## NaBaBO3 in C2/m
LDA results
calculated direct gap E_g,dir: 3.643 eV

## ordered Ga0.25Al0.75N in P-43m, +1.5% equibiaxial strain in (111), other strain components zero
LDA results
calculated direct gap E_g,dir: 3.257 eV
measured: Ga0.25Al0.75N (alloy, P63mc): band gap 5.2 eV (film, doped, 295 K, photoluminescence)

## AlSnTe3 in P-31m, under biaxial strain of -2% in the (0001) plane
HSE06 results
calculated direct gap E_g,dir: 1.285 eV

## Ruddlesden-Popper Ba2ZrO4
RS-DDH+SOC results
calculated direct gap E_g,dir: 5.443 eV

## 3R-molybdenum(IV) selenide, -2.4% uniaxial deformation along [0001]
r2SCAN0 results
calculated direct gap E_g,dir: 2.620 eV
measured: unstrained MoSe2 (2H, P63/mmc): smallest direct gap 1.6 eV

## 2H-WS2 in P63/mmc, +0.75% biaxial strain in the (0001) plane
HSE06+D3(BJ) results
calculated direct gap E_g,dir: 2.133 eV
measured: unstrained WS2 (P63/mmc): smallest direct gap 2.0 eV (300 K, A exciton transition energy, exciton binding not added)

## Ga5AlP4As2 in P3m1
r2SCAN+D3(BJ) results
calculated direct gap E_g,dir: 1.326 eV

## CuPt-ordered In0.5Al0.5P, under 3 GPa pressure
HSE06 results
calculated direct gap E_g,dir: 2.652 eV
measured: In0.5Al0.5P (zincblende random alloy, F-43m): smallest direct gap 2.6 eV (film, low-temperature optical absorption)

## GaAl2As3 in C222
LDA results
calculated direct gap E_g,dir: 1.280 eV

## ordered Cd0.2Zn0.8S0.6Te0.4 in R3m, under biaxial strain of +1.5% in the (11-20) plane
MVS results
calculated direct gap E_g,dir: 1.268 eV

## Ag2CaSnCl6 in R3, in the unit cell of Ag2PbSnCl6
WC results
calculated direct gap E_g,dir: 3.027 eV

## Li2LaScTe4 in P2/m, in the unit cell of Li2LaYTe4
r2SCAN+D3(BJ) results
calculated direct gap E_g,dir: 1.294 eV

## KPdO6Br in P312
HSE06 results
calculated direct gap E_g,dir: 3.258 eV

## NaInZrF6 in P312
HSE06 results
calculated direct gap E_g,dir: 5.653 eV
shear modulus (VRH average): 7.10 GPa
VRH Young's modulus: 19.03 GPa
single-crystal elastic constant C11: 38.27 GPa
single-crystal elastic constant C12: 22.37 GPa
single-crystal elastic constant C13: 12.96 GPa

## CsAgC2 in P4_2/mmc
HSE06 results
calculated direct gap E_g,dir: 3.465 eV

## BaCN2 in R-3m, +0.5% biaxial strain in the (0001) plane
LC-ωPBE results
calculated direct gap E_g,dir: 10.33 eV

## Na3SeO4H in P-43m
HSE06 results
calculated direct gap E_g,dir: 4.207 eV

## indium gallium zinc oxide (InGaZnO4) in R3m
B1WC results
calculated direct gap E_g,dir: 2.664 eV
measured: InGaZnO4 (R-3m): band gap 3.27 eV (powder, optical gap)

## MgGa2S3Se in P1, on the lattice of CdGa2S3Se
r2SCAN+rVV10 results
calculated direct gap E_g,dir: 3.013 eV

## trirutile zinc tantalate, +1.5% uniaxial deformation along [001]
DD-r2SCANH results
calculated direct gap E_g,dir: 5.021 eV
measured: unstrained ZnTa2O6 (Pbcn): band gap 4.36 eV

## LiCa2PSe in P4/mmm, -4.5% equibiaxial strain in (001), other strain components zero
evGW0@r2SCAN results
calculated direct gap E_g,dir: 2.853 eV

## RbNa2CuO2 in I4mm
HSE06 results
calculated direct gap E_g,dir: 3.757 eV

## cubic BaZrO3 in Pm-3m, +3% shear strain between [110] and [001]
HSE06 results
calculated direct gap E_g,dir: 4.744 eV
measured: unstrained BaZrO3 (cubic perovskite, Pm-3m): smallest direct gap 5.3 eV (Gamma-Gamma)

## MgCd2AsClI2 in Pm
LDA results
calculated direct gap E_g,dir: 0.995 eV